{"formula": "F4 I1 K1 O1", "sg": "P1, no. 1", "xc": "r²SCAN", "mean atomic volume [Å^3/atom]": 19.1}
{"formula": "Cs1 O3 Ru1", "sg": "P63/mmc, no. 194", "xc": "r²SCAN", "mean atomic volume [Å^3/atom]": 18.7}
{"formula": "Br5 Pt1 Rb2", "sg": "P4/mmm, no. 123", "xc": "r2SCAN+rVV10", "mean atomic volume [Å^3/atom]": 34.3}
{"formula": "Cd2 Ga1 Li1 S4", "sg": "I-4, no. 82", "xc": "r2SCANh", "mean atomic volume [Å^3/atom]": 22.4}
{"formula": "Al1 Pd1 Zr1", "sg": "P-62c, no. 190", "xc": "r²SCAN", "mean atomic volume [Å^3/atom]": 17.7}
{"formula": "Cr1 Fe1 H2 O4", "sg": "Pm, no. 6", "xc": "r2SCAN+rVV10", "mean atomic volume [Å^3/atom]": 8.0}
{"formula": "Ba1 O4 Re1", "sg": "I41/a, no. 88", "xc": "r²SCAN", "mean atomic volume [Å^3/atom]": 17.0}
{"formula": "Sb1 Ti1 V1", "sg": "I4/mmm, no. 139", "xc": "GGA-PBE", "mean atomic volume [Å^3/atom]": 18.0}
{"formula": "Ca1 Ga1 Ni2 O6", "sg": "C2/m, no. 12", "xc": "r2SCAN+rVV10", "mean atomic volume [Å^3/atom]": 11.5}
{"formula": "La1 Pt1 Sb1", "sg": "P63mc, no. 186", "xc": "r2SCAN+rVV10", "mean atomic volume [Å^3/atom]": 26.2}
{"formula": "Ba1 O4 Sb2", "sg": "C2221, no. 20", "xc": "r2SCAN+rVV10", "mean atomic volume [Å^3/atom]": 17.6}
{"formula": "Y1 Zn2", "sg": "Imma, no. 74", "xc": "GGA-PBE", "mean atomic volume [Å^3/atom]": 20.1}
{"formula": "Br6 Mg1 Pt1", "sg": "Pnn2, no. 34", "xc": "r2SCAN+rVV10", "mean atomic volume [Å^3/atom]": 27.1}
{"formula": "Al1 Hf1 Rh4 Ta2", "sg": "P4/mmm, no. 123", "xc": "GGA-PBE", "mean atomic volume [Å^3/atom]": 15.7}
{"formula": "NaLaS2", "sg": "P63/mmc", "xc": "r2SCAN+rVV10", "mean atomic volume [Å^3/atom]": 25.8}
{"formula": "VFe2Ir3", "sg": "C2/m", "xc": "r²SCAN", "mean atomic volume [Å^3/atom]": 13.4}
{"formula": "Ag1 Ba1 Nd1 Te3", "sg": "Cmcm, no. 63", "xc": "GGA-PBE", "mean atomic volume [Å^3/atom]": 34.2}
{"formula": "Co2 Li3 O11 P3", "sg": "C2, no. 5", "xc": "r2SCAN+U", "mean atomic volume [Å^3/atom]": 10.5}
{"formula": "As1 Pd8 Rh1", "sg": "C2/m, no. 12", "xc": "GGA-PBE", "mean atomic volume [Å^3/atom]": 15.3}
{"formula": "In1 Li1 Se6 Si2", "sg": "Fdd2, no. 43", "xc": "r2SCAN+rVV10", "mean atomic volume [Å^3/atom]": 26.4}
{"formula": "B3 Ca4 Na1 O9", "sg": "Ama2, no. 40", "xc": "r²SCAN", "mean atomic volume [Å^3/atom]": 11.5, "expt.": "volume 11.50 Å³/atom (295 K, diffraction)"}
{"formula": "O3 Sb1 Tl1", "sg": "R-3, no. 148", "xc": "r²SCAN", "mean atomic volume [Å^3/atom]": 18.3, "expt.": "O3 Sb1 Tl1 (P6322): volume 17.40 Å³/atom (diffraction)"}
{"formula": "Ca1 Cr2 Mn1 O6", "sg": "Amm2, no. 38", "xc": "GGA-PBEsol", "mean atomic volume [Å^3/atom]": 11.7}
{"formula": "Dy1 Li1 S2", "sg": "R-3m, no. 166", "xc": "r2SCAN+rVV10", "mean atomic volume [Å^3/atom]": 20.2}